At the r2SCAN+U level, BiFe2InO6 [R3] (at 600 K) shows a lattice thermal conductivity along the a axis of 2.6 W/m-K, a κph ∥ b of 2.6 W/m-K and a LTC along the c-axis of 2.2 W/m-K.

At the DFT (r2SCAN) level, CrSiAsO [P4/nmm] shows a mean atomic volume of 17.9 Å³/atom.

According to r2SCAN and r2SCAN+rVV10, SrMg2Sb2 [P-3m1] has a maximum polar LO phonon wavenumber of 265 cm-1.

According to r2SCAN+U+rVV10, C4H6NiO6 [P21/c] has a mean onsite force constant of the nickel atoms of 242 N/m, a mean onsite force constant of the hydrogen atoms of 229 N/m, a mean onsite force constant of the carbon atoms of 845 N/m and a mean onsite force constant of the oxygen atoms of 459 N/m.

At the DFT (r2SCAN) level, Ho2Zn(SO4)2(TeO3)2 [P-1] (remark: 4f levels left out) shows a computed electronic band gap of 4.59 eV.

According to DFT (r2SCAN), α-calcium zinc phosphate (at T = 600 K) has a cutoff frequency for 50% of the phonon heat transport in 100 nm grains of 49 cm-1 and a cutoff frequency for 90% of the phonon heat transport in 100 nm grains of 190 cm-1.

According to HSE06 with spin–orbit coupling, HgTe (mercury telluride) [P3_221] has an undoped electrical conductivity over relaxation time along the a axis at 600 K of 0.00094 ×10¹⁸ per Ω m s, an undoped electrical conductivity over relaxation time along the a axis at 900 K of 0.033 ×10¹⁸ per Ω m s, an undoped conductivity σ along lattice vector c divided by scattering time τ at 600 K of 0.0015 ×10¹⁸ per Ω m s and an undoped conductivity σ along lattice vector c divided by scattering time τ at 900 K of 0.054 ×10¹⁸ per Ω m s.

At the DFT (r2SCAN) level, InAl(BO3)2 [R-3] shows an enthalpy of formation of -2.63 eV per atom.

According to DFT (r2SCAN), Fe3Al2Si3 [P-1] has a Si rms displacement from equilibrium along a, ⟨u_a²⟩^(1/2), at 298 K of 0.062 Å, a √⟨u_b²⟩ of Si at 298 K of 0.065 Å and an rms vibrational amplitude of silicon in the c direction at 298 K of 0.063 Å.

According to HSE06 with spin–orbit coupling, holes in Ag3Rh(PO4)2 [C2/m] has a thermoelectric power (TEP) at 600 K with doping of 1e+18 per cubic centimetre of 746 μV/K, a thermoelectric power (TEP) at 600 K with doping of 1e+19 per cubic centimetre of 548 μV/K, a thermoelectric power (TEP) at 600 K with doping of 1e+20 per cubic centimetre of 351 μV/K and a thermoelectric power (TEP) at 600 K with doping of 1e+21 per cubic centimetre of 165 μV/K.

According to DFT (r2SCAN), CdPdF6 [R-3] has a mean atomic volume of 13.5 Å³/atom. Experiment gives CdPdF6 (R-3) a volume of 13.40 Å³/atom (diffraction).

According to PBEsol with spin–orbit coupling, Hf4Al3 [P6/mmm] has a resistivity ρa at T = 300 K of 34 μΩ-cm and a ρc(300 K) of 14 μΩ-cm.

According to DFT (r2SCAN), Ta2O5 (tantalum pentoxide) [Cm] has a static k value of 28.7. As measured, Ta2O5 (phase not stated) has a static permittivity of 24 (approximate value).

According to r2SCAN with spin–orbit coupling, electrons in GeSb2Te4 (GST124) [Pbam] (remark: The undoped crystal's own electrons and holes change the coefficient by 10 μV/K or more up to 10¹⁸ per cm³ at 300 K, up to 10¹⁹ at 600 K and up to 10²⁰ at 900 K, and the second set's often at heavier doping and lower temperature too. Those values hang on the gap, and on giving electrons and holes the same relaxation time. r2SCAN usually makes a gap too narrow. HSE06 gives these bands a gap of 0.38 eV) has a thermoelectric power (TEP) at 900 K with doping of 1e+18 per cubic centimetre of -26 μV/K, a thermoelectric power (TEP) at 900 K with doping of 1e+19 per cubic centimetre of -47 μV/K, a thermoelectric power (TEP) at 900 K with doping of 1e+20 per cubic centimetre of -160 μV/K and a thermoelectric power (TEP) at 900 K with doping of 1e+21 per cubic centimetre of -94 μV/K.

According to DFT (r2SCAN), Na2CuAs [Cmcm] has an effective LO phonon energy ħω_LO of 22 meV.

At the r2SCAN+rVV10 level, Pt2SnS6 [C2/m] shows a highest lattice vibrational frequency of 358 cm-1, a mean vibrational frequency of 241 cm-1, a Debye temperature θD from the average phonon frequency of 463 K, a widest phononic band gap of 29 cm-1, an energy of zero-point lattice vibrations of 44.9 meV/atom and a specific heat cv at 298 K of 0.282 kJ/(kg K).